DFT results

Compound  Symmetry  Case  Functional  Remark  Result  measured
rhombohedral SrNb3O6  R3m  -  DFT-r2SCAN  -  lattice parameter a 12.10 Å; c 2.832 Å; density 6.417 g/cm³; ⟨d_NN⟩ 2.120 Å; average distance from Sr to its 8 nearest neighbors 2.625 Å  -
monoclinic SnGeBi4Te8  C2/m  2D form, 2 layers  HSE06@PBE  -  EA 4.12 eV  -
CsLaAsCl  R3m  S substituting for Cl, 1 in 7  DFT-PBE  doubtful: the moment doesn't fit the electron count, so bands are partly filled on this k-mesh  total spin moment per cell 0.895 μ_B; largest local spin magnetic moment μ_spin 0.047 μ_B  -
(100) tetragonal CaN2 surface  I4/mmm  10.6 Å film  r2SCAN+D4  -  E_vac − E_F 2.51 eV  -
tetragonal KLaNb2O6  P4/mmm  -  SevenNet-0 (machine-learned potential)  -  V/N 13.7 A^3/atom  -
TiRu3O8  Immm  -  SevenNet-0 (machine-learned potential)  -  V/N 10.8 A^3/atom  -
rhombohedral GaBAs2  R3m  Cd atom occupying a Ga lattice site (CdGa), 1 in 7  PET-OMAD-S+D3(BJ) (machine-learned potential)  -  substitution energy 1.35 eV  -
(100) monoclinic Ga2O3 surface  -  17.9 Å film  DFT-r2SCAN  -  EA 4.44 eV  electron affinity = 4 eV (single crystal, (100) face, photoemission spectroscopy)
monoclinic In4AlGaAs4Sb2  C2  -  AM05  -  calculated band gap 0.00 eV  -
trigonal Cs3SnPb2Br9  P-3m1  -  DFT-PBE  -  V/N 42.5 A^3/atom  -
cubic BAs  F-43m  -  HSE03  -  calculated band gap 1.67 eV  band gap = 1.81 eV (cubic)
(100) tetragonal Cd3SSe2 surface  I-4m2  8.6 Å film  revPBE  -  EA 4.14 eV  -
D022 ZrAl3  I4/mmm  (100) surface, 5.9 Å film  DFT-PBEsol  -  E_vac − E_F 4.18 eV  ZrAl3 (phase not stated): work function = 3.31 eV (1400 K, approximate)
TiMoN  Imma  (100) surface, 8.3 Å film  DFT-PBEsol  -  density of states N(E) averaged over approximately E_F ± 0.2 eV 0.680 states/eV per atom  -
(110) orthorhombic HfTiSi4 surface  F222  8.5 Å film  DFT-PBEsol  -  E_vac − E_F 3.86 eV  -
TiZrO4  I-4m2  -  DFT-HSE06  -  calculated band gap 3.68 eV  TiZrO4 (alloy, Pbcn): band gap = 3.65 eV (diffuse reflectance at room temperature)
(001) rocksalt VC surface  -  16.5 Å film  DFT-PBEsol  -  calculated band gap 0.00 eV  bulk VC (NaCl type, Fm-3m): band gap = 0 eV (a metal, no gap)
Td-WTe2  -  2D form, 1 layer  PBE+D3(BJ)  -  cleavage energy E_cl 0.57 J m-2  -
(100) monoclinic SnPb3Se2Te2 surface  C2/m  21.6 Å film  DFT-PBEsol  -  ⟨d_NN⟩ 3.001 Å; separation of the film's two opposite outermost atomic planes 20.60 Å; shortest interatomic distance 2.862 Å  -
rhombohedral Hg2AsI  R3m  2D form, 1 layer  r2SCAN+D4  -  formation energy per atom -0.11 eV per atom  -
rhombohedral ScAlN2  R-3m  -  DFT-HSE06  -  calculated band gap 1.95 eV  -
rhombohedral GeSi7  R3  In atom occupying a Ge lattice site (InGe), 1 in 4  DFT (LDA)  -  density of states N(E) averaged over approximately E_F ± 0.4 eV 0.154 states/eV per atom  -
beta-Al2TiO5  Cmcm  -  DFT-r2SCAN  -  electron effective mass 2.57 m_e  -
Ga3AlP4  P-4m2  -  HSE06@PBE  -  calculated widest band gap in the vicinity of the Fermi level 2.274 eV; calculated occupied-unoccupied gap 2.274 eV  -
cubic AlAg3  Pm-3m  neutral Al vacancy defect (VAl), 32-atom cell, Al-rich  PET-OMat-S (machine-learned potential)  -  defect formation energy 0.75 eV  -
HfPtSe4  P-3m1  neutral Hf-on-Pt antisite, 24-atom cell  optB88-vdW  -  density of states N(E) averaged over approximately E_F ± 0.4 eV 0.113 states/eV per atom  -
(010) orthorhombic W2GeSi3 surface  Amm2  9.2 Å film  DFT-PBE  -  E_vac − E_F 4.38 eV  -
InAlP2  P-4m2  (100) surface, 18.0 Å film  DFT-PBEsol  -  VBM depth below vacuum 5.34 eV  -
(11-20) hexagonal ZrMoN2 surface  P-6m2  6.0 Å film  PET-MAD-S 1.6 (machine-learned potential)  -  surface energy σ 1.84 J m-2  -
hexagonal close-packed Li  -  -  DFT-PBE  -  density of states N(E) averaged over approximately E_F ± 0.4 eV 0.440 states/eV per atom  -
orthorhombic SrHfO3  Imma  K atom occupying a Sr lattice site (KSr), 1 in 6  DFT-PBE  -  lattice parameter a 5.841 Å; lattice parameter b 8.218 Å; c 5.839 Å; ⟨d_NN⟩ (dopant site, 5-fold coordination) 2.853 Å; relative change in mean atomic volume 0.813 %  -
HfTiN2  P4/mmm  neutral N vacancy (next to 2 Hf and 4 Ti), 32-atom cell, from the pure elements  PET-OMat-S (machine-learned potential)  -  defect formation energy 2.94 eV  -